monoclinic ZrCl4 (space group P2/c)
functional: PBE+D3(BJ)
volume: 27.2 Å3/atom
observed: volume = 27.82 Å³/atom (diffraction)

orthorhombic Cs2PbSnI6 (space group Pmc2_1)
functional: DFT (PBE)
volume: 48.6 Å3/atom

rhombohedral Sb2Se2Te (space group R-3m)
functional: PBE+D3(BJ)
volume: 27.9 Å3/atom
observed: Sb2Se2Te (R3m): volume = 28.79 Å³/atom (diffraction)

tetragonal ordered Al0.5Ga0.5Sb (space group P-4m2)
functional: DFT (PBEsol)
volume: 28.8 Å3/atom